Simulation summary

PdWO$_{4}$ (C2/c, no. 15) by r2SCAN meta-GGA → ΔE$_{f}$ -1.67 eV/atom
NaPbBiTe$_{3}$ (Cm, no. 8) by r2SCAN meta-GGA → atomic volume 33.9 Å³ per atom
Ba$_{3}$CoO$_{5}$ (I4/mcm, no. 140), pH: 7 by a Pourbaix diagram (r²SCAN+U, with tabulated energies of ions and oxides) → aqueous decomposition free energy ΔG$_{pbx}$ at 1.23 V and pH 7 0.65 eV/atom, mole fraction of constituent elements other than O and H leached or evolved as gas at 1.23 V, pH 7 75 %, volume of oxygen-bearing solid decomposition products relative to the original volume at 1.23 V and pH 7 0.2
Ag$_{2}$MgHfO$_{4}$ (C2/m, no. 12) by DFT (PBE) → mass per unit volume 7.16 g/cm^3, E$_{compound}$ − E$_{competing}$ phases 3 meV/atom, cohesive energy 5.18 eV/atom
CsAu (Fm-3m) by DFT (PBE) → computed VBM–CBM gap 2.24 eV; vs measured: CsAu (Pm-3m): band gap 2.5 eV
Mn2Co2RhAs (P-3m1) by r2SCAN meta-GGA → ΔE$_{f}$ -0.26 eV/atom
KRh$_{2}$P$_{2}$ (I4/mmm, no. 139) by r2SCAN meta-GGA → mass per unit volume 5.11 g/cm^3, E$_{compound}$ − E$_{competing}$ phases -99 meV/atom, electronic density of states at the Fermi level N(E$_{F}$) 0.27 per eV per atom
HoMgCu$_{3}$Ag (R3m, no. 160), non-spin-polarized by r2SCAN meta-GGA → atomic volume 16.4 Å³ per atom
Be$_{5}$(P$_{2}$O$_{7}$)F$_{6}$ (C2, no. 5) by DFT (PBE) → mass per unit volume 0.98 g/cm^3, E$_{compound}$ − E$_{competing}$ phases 101 meV/atom, cohesive energy 5.41 eV/atom
Gd (P6/mmm) by DFT (PBE) → ΔE$_{f}$ 0.05 eV/atom
FeNi$_{3}$B$_{5}$ (Cmcm, no. 63) by r2SCAN meta-GGA → highest magnetic moment on any atom 2.34 Bohr magnetons, magnetization 0.00 T, abs((N_↑ − N_↓)/(N_↑ + N_↓)) at E$_{F}$ 0.0 %, energy advantage of parallel spin alignment over the best alternative arrangement -24 meV per magnetic atom
Y$_{2}$Co$_{12}$Ni$_{5}$ (R3m, no. 160) by DFT (PBEsol) → ΔE$_{f}$ -0.11 eV/atom